Relaxed structures from a DFT study of interstitial Mn in GeSe2 (I-42d)

They can include metastable forms and reference structures, such as a clean host or a free molecule. Learned potentials proposed many of the starting structures, and made any amorphous part.

A periodic cell (Ge16MnSe32, charge -1, atomic moments summing to 3.8 μB), relaxed in r2SCAN+rVV10 with forces of up to 0.13 eV/Å left:
49
Lattice="-11.5864 0 0 0 -11.5864 0 -5.7932 -5.7932 9.6418" pbc="T T T"
Ge -11.461 -0.062 0.103
Se -1.653 -6.839 0.998
Se -4.387 -4.486 1.026
Se -7.253 -1.486 1.077
Se -9.986 -10.232 1.203
Se -4.401 -10.196 1.323
Se -1.396 -1.401 1.329
Se -10.119 -4.336 1.364
Se -7.349 -7.211 1.463
Ge -11.577 -8.635 2.239
Ge -5.815 -2.985 2.242
Ge -5.848 -8.714 2.497
Ge -11.533 -2.845 2.528
Se -4.381 -13.134 3.455
Se -12.973 -10.14 3.559
Se -4.316 -7.284 3.617
Se -10.124 -7.235 3.609
Se -7.262 -4.316 3.552
Se -7.258 -10.147 3.741
Se -12.998 -4.335 3.659
Se -10.119 -12.98 3.762
Ge -14.398 -8.731 4.762
Ge -2.988 -2.95 4.765
Ge -8.579 -14.396 4.887
Ge -8.736 -8.643 4.857
Se -13.168 -13.058 5.934
Se -4.308 -10.15 5.917
Se -13.031 -7.262 6.032
Se -7.22 -7.157 5.962
Se -4.384 -4.389 6.024
Se -10.064 -4.309 6.009
Se -10.111 -10.05 6.133
Se -7.288 -13.021 6.268
Ge -14.543 -11.601 7.204
Ge -14.487 -5.821 7.236
Ge -8.678 -5.796 7.213
Ge -8.699 -11.121 7.763
Se -6.814 -9.645 8.142
Se -10.81 -13.439 8.222
Se -12.989 -15.903 8.32
Se -7.138 -16.013 8.431
Se -15.989 -7.296 8.352
Se -10.122 -7.2 8.447
Se -16.015 -12.909 8.519
Se -13.073 -10.244 8.457
Mn -8.368 -13.637 8.551
Ge -5.827 -11.25 9.549
Ge -11.605 -17.337 9.612
Ge -11.713 -11.82 9.625

A periodic cell (Ge32MnSe64, charge -3, atomic moments summing to 3.8 μB), relaxed in r2SCAN+rVV10:
97
Lattice="0 -11.5864 -9.6418 -11.5864 0 -9.6418 11.5864 0 -9.6418" pbc="T T T"
Ge 0.06 -8.737 -26.339
Se -1.406 -10.18 -25.145
Ge -2.911 -8.76 -23.999
Se 1.605 -10.078 -22.855
Se -4.354 -10.192 -22.767
Se -1.49 -7.267 -22.822
Ge 3.112 -11.554 -21.758
Ge 2.955 -5.734 -21.553
Se -4.447 -7.17 -20.559
Se -1.398 -10.251 -20.509
Se 1.483 -7.252 -20.47
Se -7.174 -10.204 -20.438
Se 4.364 -10.108 -20.355
Se -1.478 -4.455 -20.396
Ge 5.928 -11.572 -19.321
Ge -0.04 -5.919 -19.229
Ge 0.063 -0.001 -19.102
Ge 5.829 -5.665 -19.004
Se -7.275 -7.148 -18.166
Se -4.422 -4.256 -18.217
Se -4.395 -10.075 -18.114
Se -1.453 -7.399 -18.063
Se -1.471 -1.501 -18.083
Se 1.436 -10.201 -18.025
Se 7.303 -10.159 -17.99
Se 4.388 -7.305 -18.017
Se 1.329 -4.454 -17.991
Se -10.07 -10.284 -17.733
Ge -5.777 -8.533 -16.955
Ge 5.809 -8.748 -16.801
Ge -0.106 -2.967 -16.798
Ge -0.057 -8.814 -16.75
Ge 5.635 -2.953 -16.131
Se -4.25 -7.075 -15.915
Se -7.248 -9.948 -15.76
Se 3.844 -4.65 -15.759
Se 1.491 -7.33 -15.705
Se -1.617 -4.433 -15.679
Se -1.627 -10.188 -15.551
Se 4.356 -10.208 -15.627
Se -7.213 -4.335 -15.649
Se -4.365 -1.507 -15.613
Se 7.209 -7.314 -15.53
Se -10.161 -7.188 -15.526
Se 1.292 -1.674 -15.462
Ge -3.116 -8.598 -14.462
Ge 2.872 -8.783 -14.435
Ge -8.599 -8.562 -14.391
Ge -2.978 -2.995 -14.388
Ge -8.65 -2.903 -14.41
Ge 2.712 -3.241 -14.222
Se 4.491 -1.23 -13.534
Se 7.389 -4.223 -13.384
Mn 6.812 -0.295 -13.324
Se 1.438 -10.257 -13.247
Se -1.554 -7.248 -13.243
Se 1.085 -4.745 -13.179
Se -10.074 -4.336 -13.177
Se -7.24 -1.468 -13.169
Se -1.527 -1.541 -13.197
Se -4.775 -9.438 -13.086
Se 4.234 -7.386 -13.114
Se -7.175 -7.139 -13.131
Se -4.407 -4.388 -13.112
Ge -2.317 -11.458 -12.429
Ge 8.639 -5.754 -12.079
Ge 2.688 -5.951 -12.008
Ge -2.952 -5.856 -11.928
Ge -2.95 -0.11 -11.943
Ge -8.682 -0.02 -11.943
Se 4.208 -4.358 -11.043
Se 1.59 -1.446 -11.008
Se 7.419 -1.249 -10.982
Se -1.223 -10.114 -10.712
Se 1.381 -7.405 -10.659
Se -4.363 -1.499 -10.653
Se -4.434 -7.174 -10.644
Se -1.55 -4.44 -10.645
Se -7.293 -4.295 -10.591
Se -10.017 -1.445 -10.612
Ge 5.693 -5.685 -9.765
Ge 0.128 -0.07 -9.71
Ge -0.041 -5.892 -9.535
Ge -5.877 -0.101 -9.427
Se 1.498 -4.421 -8.484
Se -1.301 -1.532 -8.523
Se 4.405 -1.382 -8.467
Se -1.426 -7.299 -8.223
Se -7.237 -1.455 -8.143
Se -4.472 -4.259 -8.046
Ge 5.767 -2.874 -7.253
Ge 0.129 -2.942 -7.249
Se 1.566 -1.478 -6.072
Se -1.34 -4.309 -6.026
Se -3.689 -1.094 -5.79
Ge -2.494 -2.75 -4.641
Se -0.953 -1.863 -3.109

A periodic cell (Ge16MnSe32, charge -3, atomic moments summing to 3.9 μB), relaxed in r2SCAN+rVV10 with forces of up to 0.14 eV/Å left:
49
Lattice="-11.5864 0 0 0 -11.5864 0 -5.7932 -5.7932 9.6418" pbc="T T T"
Ge -5.693 -0.093 0.096
Ge -11.666 -11.529 0.494
Se -9.735 -9.599 1.043
Se -7.454 -6.859 1.033
Se -10.303 -4.49 1.034
Se -1.783 -1.903 0.959
Se -4.228 -10.286 1.248
Se -4.267 -4.289 1.345
Se -1.498 -7.168 1.393
Se -7.181 -1.425 1.36
Ge -11.844 -3.052 2.241
Ge -5.764 -8.631 2.261
Ge -11.363 -8.518 2.328
Ge -5.722 -2.87 2.543
Se -10.322 -13.162 3.356
Se -12.83 -10.094 3.417
Se -4.223 -7.267 3.547
Se -7.268 -4.339 3.609
Se -7.113 -10.075 3.686
Se -10.131 -7.122 3.803
Se -13.017 -4.433 3.773
Se -4.346 -13.061 3.876
Ge -14.349 -8.706 4.723
Ge -8.893 -2.951 4.672
Ge -8.593 -8.64 4.799
Ge -14.424 -14.523 5.003
Se -7.484 -12.994 5.725
Se -10.147 -10.073 5.873
Se -4.147 -10.101 5.972
Se -13.015 -7.191 5.978
Se -7.245 -7.215 6.122
Se -10.163 -4.36 6.077
Se -4.327 -4.421 6.115
Se -13.208 -13.139 6.474
Ge -8.83 -11.608 7.101
Ge -14.57 -5.965 7.334
Ge -8.636 -5.712 7.349
Ge -14.512 -11.21 7.777
Se -5.134 -13.163 7.941
Se -12.568 -9.694 8.18
Se -7.423 -10.182 8.33
Se -10.175 -7.277 8.345
Se -12.922 -16.098 8.371
Se -7.158 -15.897 8.459
Se -10.202 -12.905 8.525
Se -15.969 -7.222 8.664
Mn -14.453 -13.835 8.828
Ge -6.021 -11.709 9.499
Ge -11.604 -11.26 9.604

A periodic cell (Ge16MnSe32, charge -3, atomic moments summing to 3.8 μB), relaxed in r2SCAN+rVV10 with forces of up to 0.10 eV/Å left:
49
Lattice="-11.5864 0 0 0 -11.5864 0 -5.7932 -5.7932 9.6418" pbc="T T T"
Ge -5.777 -11.586 0.158
Se -7.084 -7.083 0.914
Se -10.252 -4.556 1.096
Se -10.274 -10.343 1.156
Se -4.199 -4.293 1.239
Se -4.326 -10.094 1.316
Se -1.328 -1.569 1.315
Se -1.587 -7.244 1.438
Se -7.15 -1.406 1.473
Ge -11.602 -8.839 2.321
Ge -5.732 -8.46 2.307
Ge -11.567 -3.04 2.495
Ge -5.726 -3.008 2.504
Se -7.317 -9.833 3.362
Se -10.247 -7.226 3.464
Se -7.207 -4.538 3.481
Se -9.981 -13.32 3.689
Se -13.065 -10.143 3.677
Se -4.332 -7.157 3.691
Se -13.107 -4.408 3.723
Se -4.396 -13.166 3.852
Ge -8.661 -8.447 4.735
Ge -14.525 -8.716 4.894
Ge -8.618 -3.23 5.025
Ge -14.421 -14.498 5.058
Se -7.205 -12.201 5.52
Se -10.374 -4.725 5.718
Se -10.117 -9.844 5.947
Se -13.02 -7.178 5.942
Se -4.351 -10.168 6.026
Se -7.299 -7.134 6.203
Se -4.329 -4.474 6.161
Se -13.143 -13.022 6.295
Mn -6.731 -14.28 6.699
Ge -8.657 -11.297 7.113
Ge -8.918 -5.684 7.265
Ge -14.43 -5.973 7.423
Ge -14.566 -11.449 7.72
Se -4.987 -13.326 8.242
Se -12.609 -9.813 8.152
Se -10.013 -12.852 8.291
Se -7.839 -15.515 8.42
Se -12.979 -15.991 8.507
Se -7.342 -10.014 8.606
Se -10.102 -7.227 8.63
Se -15.479 -7.52 8.766
Ge -5.865 -6.025 9.268
Ge -11.439 -11.321 9.446
Ge -6.056 -11.735 9.608

A periodic cell (Ge16MnSe32, charge -2, atomic moments summing to 4.5 μB), relaxed in r2SCAN+rVV10 with forces of up to 0.14 eV/Å left:
49
Lattice="-11.5864 0 0 0 -11.5864 0 -5.7932 -5.7932 9.6418" pbc="T T T"
Ge -11.588 -11.575 0.005
Ge -0.062 -5.783 0.019
Ge -5.864 -5.863 0.069
Ge -5.25 -11.575 0.497
Se -3.732 -9.713 0.813
Se -1.574 -7.315 1.039
Se -10.141 -4.273 1.122
Se -7.647 -2.012 1.056
Se -1.444 -1.405 1.246
Mn -7.75 -11.125 1.333
Se -10.238 -10.072 1.282
Se -4.487 -4.355 1.272
Se -7.051 -7.413 1.399
Ge -5.29 -8.776 2.314
Ge -11.59 -2.903 2.406
Ge -11.733 -8.511 2.504
Ge -6.044 -2.975 2.453
Se -6.52 -10.43 3.381
Se -13.077 -4.378 3.518
Se -4.498 -13.104 3.604
Se -13.023 -10.099 3.725
Se -10.443 -7.035 3.708
Se -10.243 -13.078 3.751
Se -4.22 -7.242 3.779
Se -7.248 -4.426 3.898
Ge -8.928 -8.896 4.534
Ge -2.968 -2.965 4.728
Ge -8.758 -14.515 4.926
Ge -14.404 -8.679 5.008
Se -7.346 -7.391 5.782
Se -13.119 -13.073 5.909
Se -7.417 -12.876 6.004
Se -4.296 -4.44 6.022
Se -4.343 -10.117 6.147
Se -10.115 -4.37 6.203
Se -10.391 -9.962 6.303
Se -12.959 -7.282 6.278
Ge -8.588 -5.969 7.141
Ge -14.576 -11.743 7.226
Ge -8.895 -11.431 7.232
Ge -14.397 -5.74 7.355
Se -7.099 -16.005 8.239
Se -16.056 -13.111 8.446
Se -10.197 -12.994 8.428
Se -7.291 -10.135 8.445
Se -13.22 -10.331 8.527
Se -15.909 -7.204 8.481
Se -10.004 -7.23 8.508
Se -13.006 -15.957 8.651

A periodic cell (Ge32MnSe64, charge -2, atomic moments summing to 4.5 μB), relaxed in r2SCAN+rVV10:
97
Lattice="0 -11.5864 -9.6418 -11.5864 0 -9.6418 11.5864 0 -9.6418" pbc="T T T"
Se -1.559 -10.056 -25.344
Se 1.501 -10.148 -23.025
Se -1.543 -7.182 -22.88
Se -4.325 -10.158 -22.826
Ge 2.865 -11.526 -21.772
Ge -8.585 -11.543 -21.596
Se -1.274 -10.178 -20.65
Se 1.404 -7.288 -20.614
Se 4.37 -10.127 -20.548
Se -4.378 -7.143 -20.522
Se -1.412 -4.34 -20.459
Se -7.151 -10.272 -20.237
Ge 5.781 -11.542 -19.291
Ge 0.06 -5.825 -19.31
Ge -11.518 -11.558 -19.204
Ge -5.819 -5.822 -19.189
Se -3.784 -9.715 -18.512
Se 1.567 -4.356 -18.184
Se 1.468 -10.12 -18.072
Se 7.209 -10.103 -18.058
Se -1.423 -7.278 -18.141
Se 4.315 -7.249 -18.128
Se -4.339 -4.337 -18.075
Se -10.153 -10.04 -17.956
Se -1.331 -1.456 -18.012
Mn -7.769 -11.284 -17.918
Se -7.068 -7.365 -17.901
Ge -5.346 -8.821 -17.004
Ge 0.014 -8.684 -16.879
Ge 5.751 -8.652 -16.873
Ge 0.138 -2.963 -16.898
Ge -5.752 -2.869 -16.867
Ge 11.461 -8.475 -16.751
Ge 5.617 -3.031 -16.843
Se -6.511 -10.526 -15.903
Se -1.391 -4.388 -15.77
Se 1.454 -7.231 -15.664
Se -7.212 -4.302 -15.667
Se -4.257 -1.464 -15.69
Se -1.34 -10.119 -15.567
Se 4.337 -10.096 -15.633
Se -4.242 -7.266 -15.577
Se 7.168 -7.216 -15.63
Se 1.488 -1.536 -15.568
Se -10.541 -6.998 -15.461
Se 4.408 -4.491 -15.405
Ge -8.724 -8.732 -15.034
Ge -2.779 -2.916 -14.519
Ge -2.782 -8.664 -14.384
Ge 2.864 -8.683 -14.42
Ge 8.61 -8.662 -14.421
Ge 2.939 -2.978 -14.357
Ge -8.653 -2.87 -14.433
Se -7.312 -7.346 -13.504
Se -1.339 -1.396 -13.428
Se -4.253 -4.345 -13.328
Se 1.493 -10.174 -13.203
Se -4.249 -10.08 -13.156
Se -10.084 -4.331 -13.248
Se 7.23 -4.253 -13.239
Se 4.349 -1.488 -13.184
Se -7.205 -1.436 -13.207
Se 4.31 -7.306 -13.144
Se -1.368 -7.221 -13.145
Se 1.454 -4.374 -13.14
Ge -8.647 -5.958 -12.22
Ge -2.797 -0.053 -12.104
Ge -2.871 -5.77 -12.033
Ge 8.66 -5.693 -12.034
Ge 8.736 -0.005 -12.005
Ge 2.89 -5.826 -11.946
Se -7.254 -4.466 -11.001
Se -4.352 -7.226 -10.895
Se -4.169 -1.471 -10.879
Se -1.408 -10.159 -10.771
Se -1.481 -4.297 -10.805
Se -10.119 -1.397 -10.833
Se 1.574 -1.431 -10.771
Se 7.291 -1.416 -10.768
Se 1.447 -7.224 -10.71
Se 4.311 -4.376 -10.729
Ge -5.819 -5.807 -9.691
Ge 0.064 -0.002 -9.662
Ge -0.049 -5.749 -9.599
Ge -5.244 -0.075 -9.185
Se -1.543 -7.255 -8.556
Se -7.572 -2.14 -8.632
Se -4.426 -4.405 -8.397
Se 1.412 -4.309 -8.417
Se -1.418 -1.369 -8.404
Se 4.378 -1.432 -8.427
Ge 0 -2.845 -7.208
Se -4.468 -1.474 -6.112
Se -1.457 -4.285 -6.026
Se 1.477 -1.435 -5.998
Ge -2.96 -2.848 -4.888
Se -1.48 -1.431 -3.671

A periodic cell (Ge16MnSe32, charge -2, atomic moments summing to 4.5 μB), relaxed in r2SCAN+rVV10 with forces of up to 0.10 eV/Å left:
49
Lattice="-11.5864 0 0 0 -11.5864 0 -5.7932 -5.7932 9.6418" pbc="T T T"
Ge -5.48 -11.437 0.083
Mn -8.452 -8.647 0.061
Ge -11.54 -5.727 0.063
Se -7.136 -1.348 1.037
Se -1.39 -7.308 1.107
Se -4.455 -4.352 1.082
Se -10.135 -10.303 1.181
Se -7.669 -6.661 1.365
Se -10.117 -4.398 1.408
Se -1.49 -1.396 1.422
Se -3.949 -10.559 1.582
Ge -5.566 -8.684 1.951
Ge -5.787 -2.822 2.326
Ge -11.555 -8.725 2.384
Ge -11.623 -2.917 2.501
Se -7.174 -10.11 3.425
Se -4.269 -7.241 3.509
Se -10.155 -13.016 3.643
Se -10.102 -7.325 3.592
Se -7.216 -4.208 3.613
Se -4.285 -13.142 3.666
Se -12.956 -10.095 3.663
Se -13.016 -4.416 3.685
Ge -8.572 -8.81 4.718
Ge -14.437 -8.532 4.805
Ge -8.641 -14.383 4.851
Ge -2.976 -3.079 4.925
Se -4.327 -10.151 5.797
Se -7.196 -7.234 5.851
Se -10.039 -4.373 5.921
Se -13.08 -13.091 5.974
Se -10.064 -10.088 6.082
Se -7.282 -12.994 6.18
Se -13.073 -7.23 6.178
Se -4.302 -4.444 6.239
Ge -14.471 -11.513 7.063
Ge -8.618 -5.843 7.133
Ge -8.744 -11.553 7.421
Ge -14.449 -5.889 7.748
Se -13 -10.058 8.165
Se -15.997 -12.962 8.271
Se -16.299 -7.592 8.324
Se -10.148 -7.202 8.292
Se -7.195 -16.018 8.4
Se -12.388 -15.526 8.436
Se -7.11 -10.067 8.434
Se -10.314 -13.066 8.489
Ge -11.83 -11.547 9.604
Ge -5.872 -6.036 9.554

A periodic cell (Ge16MnSe32, atomic moments summing to 4.5 μB), relaxed in r2SCAN+rVV10 with forces of up to 0.14 eV/Å left:
49
Lattice="-11.5864 0 0 0 -11.5864 0 -5.7932 -5.7932 9.6418" pbc="T T T"
Ge -5.655 -11.412 0.041
Ge -5.866 -5.863 0.074
Se -10.237 -10.072 1.053
Se -1.399 -7.178 1.112
Se -4.367 -4.327 1.126
Se -7.153 -1.404 1.072
Se -10.109 -4.323 1.25
Se -1.424 -1.455 1.201
Se -7.231 -7.235 1.342
Se -4.369 -10.057 1.41
Ge -5.804 -2.879 2.304
Ge -11.625 -8.664 2.353
Ge -11.575 -2.882 2.475
Ge -5.785 -8.543 2.905
Se -7.806 -10.526 3.411
Se -4.229 -13.052 3.474
Se -10.049 -12.914 3.504
Se -3.935 -6.837 3.459
Se -10.123 -7.328 3.598
Se -13.13 -4.376 3.553
Se -7.158 -4.275 3.637
Se -13.033 -10.024 3.666
Ge -8.684 -14.411 4.731
Mn -5.876 -11.453 4.718
Ge -14.38 -8.372 4.743
Ge -8.802 -8.897 4.8
Ge -14.437 -2.926 4.87
Se -7.251 -7.354 5.791
Se -12.995 -12.946 5.91
Se -10.081 -4.337 5.89
Se -4.272 -9.938 6.048
Se -7.28 -13.102 6.228
Se -12.942 -7.217 6.221
Se -4.298 -4.26 6.155
Se -10.235 -10.103 6.253
Ge -8.666 -5.877 7.069
Ge -14.434 -11.551 7.187
Ge -14.398 -5.71 7.327
Ge -8.753 -11.54 7.378
Se -7.267 -16.005 8.294
Se -15.931 -12.978 8.313
Se -13.013 -10.157 8.443
Se -15.885 -7.193 8.443
Se -10.137 -7.172 8.377
Se -13.014 -15.818 8.545
Se -10.122 -13.06 8.55
Se -7.211 -10.096 8.45
Ge -17.297 -11.529 9.623
Ge -5.845 -5.809 9.578

A periodic cell (Ge16MnSe32, atomic moments summing to 4.5 μB), relaxed in r2SCAN+rVV10 with forces of up to 0.13 eV/Å left:
49
Lattice="-11.5864 0 0 0 -11.5864 0 -5.7932 -5.7932 9.6418" pbc="T T T"
Ge -11.581 -5.717 0.011
Ge -5.8 -0.107 0.069
Se -10.256 -10.112 0.937
Se -7.173 -7.218 1.008
Se -4.346 -10.146 1.146
Se -1.471 -7.112 1.237
Se -4.401 -4.395 1.21
Se -10.183 -4.143 1.223
Se -1.486 -1.36 1.201
Se -7.3 -1.466 1.315
Ge -11.705 -8.765 2.227
Ge -5.755 -8.631 2.3
Ge -5.898 -2.993 2.463
Ge -11.604 -2.63 2.531
Se -9.819 -7.561 3.134
Se -7.078 -10.173 3.511
Se -4.315 -7.219 3.549
Se -13.047 -4.245 3.534
Se -4.369 -13.114 3.562
Se -13.009 -10.103 3.632
Mn -9.528 -5.047 3.555
Se -9.991 -13.028 3.71
Se -7.152 -4.235 4.052
Ge -8.556 -8.809 4.743
Ge -2.912 -14.472 4.839
Ge -2.936 -8.669 4.824
Ge -8.698 -14.305 5.555
Se -10.579 -4.926 5.844
Se -6.954 -12.477 5.869
Se -4.401 -10.195 5.911
Se -13.005 -7.207 5.922
Se -13.055 -13.019 6.021
Se -10.075 -10.05 6.009
Se -7.308 -7.262 5.989
Se -4.308 -4.334 6.076
Ge -14.496 -11.528 7.18
Ge -8.498 -11.397 7.202
Ge -8.947 -5.977 7.167
Ge -14.435 -5.815 7.211
Se -7.417 -16.017 8.212
Se -9.991 -12.967 8.237
Se -12.977 -10.102 8.308
Se -15.974 -7.26 8.303
Se -13.053 -16.025 8.543
Se -15.887 -12.937 8.505
Se -10.136 -7.417 8.634
Se -7.276 -9.973 8.663
Ge -5.901 -5.807 9.447
Ge -11.506 -11.58 9.474

A periodic cell (Ge32MnSe64, charge +2, atomic moments summing to 4.5 μB), relaxed in r2SCAN+rVV10:
97
Lattice="0 -11.5864 -9.6418 -11.5864 0 -9.6418 11.5864 0 -9.6418" pbc="T T T"
Se -1.472 -10.131 -25.325
Se -4.345 -10.111 -22.882
Se 1.455 -10.131 -22.938
Se -1.452 -7.253 -22.887
Ge 2.941 -11.544 -21.787
Ge -8.691 -11.574 -21.679
Ge -2.917 -11.577 -21.69
Ge -2.88 -5.794 -21.688
Ge 2.896 -5.794 -21.685
Se -7.233 -10.141 -20.485
Se -1.435 -10.14 -20.502
Se 4.279 -10.125 -20.459
Se -4.367 -7.23 -20.503
Se 1.435 -7.228 -20.496
Se -1.46 -4.354 -20.464
Ge 5.826 -11.531 -19.352
Ge -5.796 -11.579 -19.268
Ge 0.004 -5.791 -19.272
Ge -0.053 -11.544 -19.218
Ge -5.741 -5.822 -19.215
Se 1.44 -10.151 -18.055
Se 7.232 -10.151 -18.07
Se -10.152 -10.124 -18.099
Se -4.354 -10.119 -18.081
Se -1.438 -7.249 -18.08
Se 4.357 -7.245 -18.101
Se -4.336 -4.277 -18.109
Se 1.442 -4.337 -18.08
Se -1.442 -1.433 -18.073
Se -7.23 -7.215 -18.044
Ge -5.782 -8.692 -16.851
Ge -0.008 -8.678 -16.856
Ge 5.797 -8.667 -16.878
Ge 11.579 -8.704 -16.877
Ge -0.008 -2.895 -16.885
Ge -5.759 -2.939 -16.784
Se -7.271 -10.12 -15.693
Se -1.441 -10.126 -15.656
Se 4.382 -10.12 -15.651
Se -4.349 -7.242 -15.653
Se 1.477 -7.25 -15.693
Se 7.255 -7.238 -15.68
Se -7.282 -4.348 -15.667
Se -1.45 -4.337 -15.674
Se 4.355 -4.341 -15.677
Se 1.433 -1.448 -15.673
Se -10.182 -7.25 -15.648
Se -4.347 -1.452 -15.634
Ge -8.685 -8.662 -14.48
Ge -2.891 -8.682 -14.46
Ge 2.892 -8.707 -14.478
Ge 8.688 -8.683 -14.461
Ge -2.876 -2.901 -14.452
Ge 2.895 -2.895 -14.515
Ge -8.692 -2.888 -14.412
Ge 8.665 -2.881 -14.448
Se -4.335 -10.134 -13.268
Se -7.25 -7.236 -13.256
Se -1.452 -7.227 -13.267
Se 4.338 -7.237 -13.294
Se 7.255 -4.378 -13.277
Se -10.138 -4.347 -13.25
Se 1.438 -4.304 -13.256
Se 4.352 -1.482 -13.26
Se -7.244 -1.43 -13.251
Se -1.466 -1.403 -13.283
Se 1.456 -10.128 -13.249
Se -4.333 -4.31 -13.232
Ge -2.89 -11.57 -12.068
Ge -2.905 -5.796 -12.068
Ge 2.849 -5.829 -12.14
Se 4.453 -4.403 -10.997
Se 1.332 -1.381 -11.003
Se -1.432 -4.346 -10.872
Se -10.138 -1.436 -10.85
Se 7.22 -1.434 -10.879
Se -1.464 -10.142 -10.838
Se -4.333 -7.227 -10.845
Se 1.509 -7.246 -10.813
Se -7.246 -4.347 -10.849
Se -4.339 -1.431 -10.826
Ge -5.791 -5.785 -9.653
Ge -0.036 -5.837 -9.706
Mn 2.891 -2.887 -9.648
Se -1.463 -1.498 -8.465
Se -1.443 -7.215 -8.423
Se -4.353 -4.348 -8.436
Se -7.236 -1.445 -8.433
Se 1.385 -4.443 -8.284
Se 4.401 -1.333 -8.285
Ge -5.788 -2.891 -7.242
Ge -0.042 -2.839 -7.141
Se -1.455 -4.327 -5.995
Se -4.35 -1.448 -6.028
Se 1.479 -1.43 -6.021
Se -1.463 -1.469 -3.591
Ge -0.004 0 -0.009

A periodic cell (Ge16MnSe32, charge +2, atomic moments summing to 4.5 μB), relaxed in r2SCAN+rVV10:
49
Lattice="-11.5864 0 0 0 -11.5864 0 -5.7932 -5.7932 9.6418" pbc="T T T"
Se -10.269 -10.078 0.937
Se -7.197 -1.627 0.972
Se -7.26 -7.311 1.12
Se -1.496 -7.294 1.101
Se -10.195 -4.371 1.131
Se -4.386 -4.401 1.147
Se -1.529 -1.452 1.138
Se -4.351 -10.249 1.155
Mn -8.731 -11.634 2.274
Ge -5.762 -8.716 2.274
Ge -11.691 -2.954 2.279
Ge -11.675 -8.689 2.368
Ge -5.783 -2.997 2.418
Se -10.128 -7.289 3.48
Se -7.336 -4.397 3.519
Se -4.399 -13.081 3.587
Se -13.06 -10.185 3.552
Se -4.386 -7.302 3.555
Se -13.073 -4.362 3.562
Se -10.29 -13.111 3.679
Se -7.163 -10.164 3.676
Ge -8.785 -8.722 4.789
Ge -2.922 -8.736 4.762
Ge -8.692 -2.961 4.811
Ge -2.945 -2.946 4.789
Se -10.198 -10.214 5.943
Se -4.36 -10.186 5.947
Se -7.289 -7.293 5.92
Se -10.194 -4.396 5.933
Se -13.085 -13.104 5.993
Se -7.278 -13.056 5.966
Se -13.063 -7.288 5.954
Se -4.388 -4.412 5.965
Ge -14.521 -5.855 7.145
Ge -8.738 -5.846 7.112
Ge -14.519 -11.627 7.166
Ge -8.737 -11.624 7.188
Se -7.286 -15.983 8.295
Se -10.161 -7.295 8.323
Se -13.096 -15.979 8.375
Se -10.175 -13.082 8.37
Se -15.985 -13.04 8.365
Se -13.059 -10.191 8.361
Se -7.298 -10.161 8.36
Se -15.925 -7.319 8.392
Ge -5.901 -5.899 9.464
Ge -11.57 -5.803 9.488
Ge -11.621 -11.63 9.563
Ge -5.854 -11.605 9.557

A periodic cell (Ge32MnSe64, charge +2, atomic moments summing to 4.5 μB), relaxed in r2SCAN+rVV10:
97
Lattice="0 -11.5864 -9.6418 -11.5864 0 -9.6418 11.5864 0 -9.6418" pbc="T T T"
Se -1.44 -10.13 -25.311
Ge 2.878 -8.691 -24.115
Se 1.449 -10.152 -22.919
Se -4.336 -10.141 -22.899
Se -1.45 -7.257 -22.9
Ge -2.903 -11.577 -21.683
Ge 2.894 -11.585 -21.699
Se -1.409 -10.162 -20.516
Se -7.238 -10.15 -20.503
Se 4.322 -10.137 -20.48
Se -4.311 -7.253 -20.488
Se 1.461 -7.245 -20.536
Se -1.481 -4.339 -20.481
Ge 0.052 -5.756 -19.382
Ge 5.787 -11.559 -19.282
Ge 5.791 -5.793 -19.267
Se -1.373 -7.358 -18.235
Se -4.42 -4.23 -18.237
Se -10.153 -10.151 -18.076
Se -4.352 -10.12 -18.112
Se 1.45 -10.127 -18.104
Se 7.234 -10.14 -18.065
Se -7.247 -7.179 -18.052
Se 4.35 -7.25 -18.08
Se 1.459 -4.409 -18.052
Se -1.436 -1.468 -18.108
Ge -5.848 -8.732 -16.943
Ge 5.796 -8.682 -16.867
Mn -2.897 -5.794 -16.897
Ge 0.057 -2.861 -16.942
Ge 0.047 -8.751 -16.813
Se -7.225 -10.135 -15.656
Se -1.508 -10.145 -15.705
Se 4.335 -10.126 -15.681
Se -10.137 -7.251 -15.688
Se 7.244 -7.247 -15.661
Se -7.232 -4.334 -15.653
Se 4.341 -4.337 -15.687
Se 1.428 -1.451 -15.655
Se -4.289 -1.442 -15.708
Se 1.436 -7.257 -15.645
Se -4.454 -7.302 -15.529
Se -1.344 -4.284 -15.529
Ge 8.689 -8.698 -14.472
Ge 2.917 -2.892 -14.472
Ge -2.851 -8.727 -14.379
Ge 2.909 -8.705 -14.446
Ge -8.696 -2.888 -14.442
Ge -2.946 -2.857 -14.381
Se -1.44 -7.201 -13.268
Se 4.332 -7.214 -13.284
Se -10.127 -4.372 -13.281
Se -4.357 -4.381 -13.265
Se 7.247 -4.333 -13.254
Se 4.34 -1.428 -13.276
Se -4.343 -10.134 -13.227
Se 1.456 -10.134 -13.246
Se -7.252 -7.278 -13.248
Se 1.461 -4.304 -13.245
Se -7.243 -1.454 -13.249
Se -1.452 -1.449 -13.234
Ge -8.664 -5.787 -12.073
Ge 2.869 -5.801 -12.073
Ge 8.693 -5.796 -12.095
Ge -2.898 -5.792 -12.011
Ge 8.698 -0.011 -12.042
Se 1.439 -7.232 -10.85
Se 4.334 -4.346 -10.895
Se -10.142 -1.444 -10.86
Se 7.199 -1.422 -10.876
Se -1.474 -10.143 -10.824
Se -4.358 -7.236 -10.848
Se -7.238 -4.357 -10.844
Se -1.441 -4.347 -10.844
Se -4.319 -1.447 -10.827
Se 1.463 -1.449 -10.846
Ge 0.009 -11.579 -9.665
Ge 5.746 -5.835 -9.745
Ge -5.799 -0.01 -9.665
Ge 0 -5.794 -9.629
Ge 0.004 -0.026 -9.641
Se 4.34 -1.458 -8.463
Se -1.452 -7.237 -8.438
Se -4.343 -4.348 -8.438
Se 1.44 -4.332 -8.447
Se -7.223 -1.435 -8.43
Se -1.441 -1.442 -8.418
Ge -0.008 -8.689 -7.245
Ge -5.785 -2.899 -7.24
Ge -0.003 -2.905 -7.225
Ge 5.744 -2.837 -7.176
Se -1.45 -4.345 -6.026
Se -4.354 -1.458 -6.02
Se 1.458 -1.468 -6.031
Ge -2.893 -2.896 -4.833
Se -1.459 -1.448 -3.619
Ge 2.897 -0.005 -2.413
